DFT results

| Compound | Symmetry | System | Functional | Remark | Formation energy [eV atom⁻¹] | experiment |
|---|---|---|---|---|---|---|
| ScTlGeBr6 | P312 | - | r2SCAN | - | -1.41 | - |
| intermetallic RuPt2Al4 | R-3m, No. 166 | - | HSE06 | doubtful: it includes the strain energy of another functional's geometry | -1.12 | - |
| ScCuSeS | Cm | - | r2SCAN | - | -1.40 | - |
| Y2ScZr3N6 (yttrium scandium zirconium nitride) | C2/m, No. 12 | - | PBEsol | - | -1.95 | - |
| intermetallic Pd3Bi | Pmma, No. 51 | - | MACE-MPA-0 (machine-learned potential) | - | -0.27 | - |
| B-V2O5 | C2/c | - | AM05 | doubtful: it includes the strain energy of another functional's geometry | -2.42 | V2O5 (orthorhombic, Pmmn): formation enthalpy = -1551 kJ/mol (298 K) |
| YTaN2 (yttrium tantalum nitride) | R-3m, No. 166 | - | r2SCAN | - | -1.56 | - |
| WReS2Se2 | Cm, No. 8 | 2D sheet, 1L | LDA | - | -0.53 | - |
| SnPtO4 | I41md | - | r2SCAN | - | -1.23 | - |
| V2Se3 | Cm | - | PBEsol | - | -0.69 | - |
| Ca2HfPbO6 (calcium hafnium lead oxide) | P2_1/c, No. 14 | - | LDA | doubtful: it includes the strain energy of another functional's geometry | -2.99 | - |
| Ba3Sr2CaPd3Ag3 | C2, No. 5 | - | r2SCAN | - | -0.43 | - |
| intermetallic ScZr8 | I4/mmm, No. 139 | - | r2SCAN | - | 0.05 | - |
| intermetallic NbSn2 | I4/mcm, No. 140 | - | LDA | doubtful: it includes the strain energy of another functional's geometry | -0.12 | - |
| CrAlSe3 (chromium aluminum selenide) | Cmc2_1, No. 36 | - | MS-B86bl | doubtful: it includes the strain energy of another functional's geometry | -0.74 | - |
| HfZrBiSb (hafnium zirconium bismuth antimonide) | P-3m1, No. 164 | - | PBEsol | - | -0.44 | - |
| Y4BiTe3 (yttrium bismuth telluride) | I4/mmm, No. 139 | - | PBEsol | - | -1.29 | - |
| BiAsSe | Pnma, No. 62 | - | r2SCAN | - | -0.18 | - |
| Ru5Ni3 | C2/m | - | SOGGA11 | doubtful: it includes the strain energy of another functional's geometry | 0.17 | - |
| YAgAl | P-62m | - | PBEsol | - | -0.46 | - |
| Hf2CuGe2 | C2/m | - | SevenNet-0 (machine-learned potential) | - | -0.56 | - |
| intermetallic MgScNi | P-62m, No. 189 | - | MACE-MPA-0 (machine-learned potential) | - | -0.29 | - |
| Cu2SiTe3 | Cc | - | PBEsol | - | -0.05 | - |
| intermetallic Cu4Zn5 | I4/mmm, No. 139 | - | BLYP | doubtful: it includes the strain energy of another functional's geometry | 0.03 | - |
| Pt2AuZn6 | C2/m | - | r2SCAN+SOC | doubtful: it includes the strain energy of another functional's geometry | -0.35 | - |
| intermetallic W2Cr | I4/mmm, No. 139 | - | r2SCAN | - | 0.15 | - |
| intermetallic Au4InBi | Cmcm, No. 63 | - | HSE06 | doubtful: it relaxed to a cell whose proportions differ from the given one's by over 8% | -0.04 | - |
| KV2Br3Cl3 | Cm, No. 8 | - | PBEsol | - | -1.35 | - |
| hexagonal C40 titanium disilicide | - | - | PET-OMAD-S (machine-learned potential) | - | -0.65 | TiSi2 (Fddd): formation enthalpy = -170 kJ/mol (give or take 0.029, by high-temperature calorimetry) |
| ZnCuAl4O8 (zinc copper aluminum oxide) | F-43m, No. 216 | - | PBEsol | - | -2.55 | - |
| Sc10Ag8SnSi | I4/mmm | - | vdW-DF3-opt2 | doubtful: it includes the strain energy of another functional's geometry | -0.37 | - |
| Sr2PdNi3As4 (strontium palladium nickel arsenide) | P-4m2, No. 115 | - | optB86b-vdW | - | -0.71 | - |